DFT results

| Compound | Symmetry | Case | Method | Remark | Result | experiment |
|---|---|---|---|---|---|---|
| delafossite CuGaO2 | R-3m | Zr substituting for Cu, 7.69% Zr | M06 | doubtful: differences from other cells or methods may come from unequal k-meshes, smearings or other settings | maximum local spin moment 1.182 μB | - |
| In₂GaP₂As | I4̄m2 | Va_In× center, pure-element reservoirs, 30-atom supercell | PBEsol | - | energy of formation 3.28 eV | - |
| CrAg₃Se₄ | P4̄3m | Cd_Ag center, x_Cd = 16.7% | LDA | - | D(E) averaged from about 0.4 eV below to about 0.4 eV above EF 0.345 states/eV per atom; degree of spin polarisation around EF 68.81 %; total magnetization of the cell 3.03 μB; maximum local spin moment 1.738 μB | - |
| ScSiSe₃ | R3̄ | isolated sheet, 4-layer slab | r²SCAN+D3(BJ) | - | electron affinity 4.88 eV | - |
| Sc10Sn3Sb3 | P-62m | neutral Sn vacancy, 32-atom cell | r²SCAN-L | - | D(E) averaged from about 0.4 eV below to about 0.4 eV above EF 0.944 states/eV per atom | - |
| MnFe₄Ni | Amm2 | (010)-oriented surface, d_slab = 7.1 Å | MEAM (force field) | - | surface energy γ 2.25 J m-2 | - |
| Ca5MgTeS5 | Cm | - | PBEsol | - | formation energy -1.94 eV atom⁻¹ | - |
| SrGeS₃ | Pm3̄m | - | WC | - | D(E) averaged from about 0.4 eV below to about 0.4 eV above EF 0.483 states/eV per atom | - |
| MgAgInSe₃ | Cm | - | TASK | - | CBM effective mass 0.21 m₀ | - |
| V2CdCl6 | C2/m | Nb substituting for V, 1 in 6 | rMS-RPBEl | not the ground state | maximum local spin moment 2.661 μB | - |
| Cd₃ZnO₄ | Pmn2₁ | P_O center (site 2 of 3), on 1 of 16 sublattice sites | HSE06 | - | calculated widest gap in the density of states around EF 0.770 eV; calculated gap between the highest occupied and lowest unoccupied levels 0.770 eV; total magnetization of the cell 1 μB; maximum local spin moment 0.384 μB | undoped Cd3ZnO4 (alloy, Fm-3m): optical gap = 2.8 eV |
| YRh₂NiSi₂ | Imma | - | r2SCAN | - | unit-cell parameter a 7.129 Å; b 9.069 Å; unit-cell edge length c 5.561 Å | - |
| indium | P4₁32 | (001)-oriented surface, d_slab = 6.0 Å | PBEsol | - | surface energy γ 0.42 J m-2 | In (I4/mmm): mean surface energy = 0.63 J/m² (generally measured just below the melting point) |
| Cs₂PdH₄ | P4₂/mnm | (100)-oriented surface, d_slab = 6.1 Å | HSE06 | - | ionization potential (IP) 4.80 eV | - |
| L21 TiCu₂Al | - | vanadium on the titanium site, x_V = 25% | PBEsol+SOC | doubtful | total magnetization of the cell 2.114 μB | - |
| MgRh₂Si | Cmcm | Va_Rh× center, pure-element reservoirs, 24-atom supercell | PET-OMAD-S (machine-learned potential) | - | energy of formation 2.00 eV | - |
| Fe₄PtNi | Pmmm | (110)-oriented surface, d_slab = 6.2 Å | LDA | - | D(E) averaged from about 0.2 eV below to about 0.2 eV above EF 1.248 states/eV per atom; degree of spin polarisation around EF -72.71 %; maximum local spin moment 2.868 μB | - |
| WMoIrAg | Pmma | (100)-oriented surface, d_slab = 8.9 Å | HSEsol | - | work function 4.96 eV | - |
| Sc₂ZrGa₂ | P4/mbm | Zn_Ga center, on 1 of 12 sublattice sites | HSE06 | - | substitution energy E_sub 0.77 eV | - |
| CsCdInP₂ | C2/m | (100)-oriented surface, d_slab = 20.5 Å | r2SCAN | - | electron affinity 2.68 eV | - |
| BaCu₂Te₂ | Pnma | (010)-oriented surface, d_slab = 8.8 Å | PBEsol | - | ionization potential (IP) 3.82 eV | - |
| La₂Cu₃Ge | Fmmm | - | r²SCAN+SOC | - | D(E) averaged from about 0.4 eV below to about 0.4 eV above EF 0.614 states/eV per atom | - |
| V₃Cr | P4/mmm | Fe_Cr center, on 1 of 8 sublattice sites | MACE-MPA-0 (machine-learned potential) | - | substitution energy E_sub -0.33 eV | - |
| CaMg₈Al₄ | C2/m | Mgᵢ× center, pure-element reservoirs, 26-atom supercell | HSE06 | doubtful: it includes the strain energy of another functional's geometry | energy of formation 1.98 eV | - |